Calculated properties

rhombohedral C3 Sn2 Ti5 [R-3m] by hybrid DFT (HSE06) → calculated band-gap energy 0.00 eV
tetragonal Cr1 Ir1 O6 Sb1 [P42nm] by r2SCAN+U → calculated band-gap energy 0.33 eV
tetragonal B4 Lu1 Ru4 [I41/acd] by DFT (r2SCAN) → calculated band-gap energy 0.00 eV [expt.: band gap 0 eV (a metal, no gap)]
monoclinic Fe1 O12 Pu3 Rb2 [C2/m] by hybrid DFT (HSE06) → calculated band-gap energy 2.16 eV
monoclinic Hg1 O7 P2 Zn1 [C2] by hybrid DFT (HSE06) → calculated band-gap energy 3.89 eV
orthorhombic Ag1 La1 Sn1 Te3 [Cmcm] by hybrid DFT (HSE06) → calculated band-gap energy 0.94 eV
tetragonal Fe1 Ge2 O8 Pa1 [I-4m2] by hybrid DFT (HSE06) → calculated band-gap energy 3.60 eV
Cs4HTeCl [I4mm] by hybrid DFT (HSE06) → calculated band-gap energy 2.75 eV
cubic Ca1 F12 Rb4 Zn3 [Im-3m] by DFT (r2SCAN) → calculated band-gap energy 5.33 eV
Ag4CoF7 [P-1] by r2SCAN+U → calculated band-gap energy 0.35 eV
hexagonal cadmium(II) telluride [P6422] by hybrid DFT (HSE06) → calculated band-gap energy 0.92 eV [expt.: CdTe (F-43m): band gap 1.5 eV (single crystal, 300 K, photoacoustic absorption edge)]
trigonal I1 In1 Se1 Sn1 [P3m1] by hybrid DFT (HSE06) → calculated band-gap energy 0.14 eV
monoclinic Te6 V2 W1 [C2/m] by hybrid DFT (HSE06) → calculated band-gap energy 0.00 eV
monoclinic Cl3 F1 H2 K6 [C2/m] by hybrid DFT (HSE06) → calculated band-gap energy 5.29 eV
tetragonal F4 K2 Ra1 [I41/amd] by hybrid DFT (HSE06) → calculated band-gap energy 7.57 eV
orthorhombic Ba1 Mg5 Si3 [Cmcm] by hybrid DFT (HSE06) → calculated band-gap energy 0.06 eV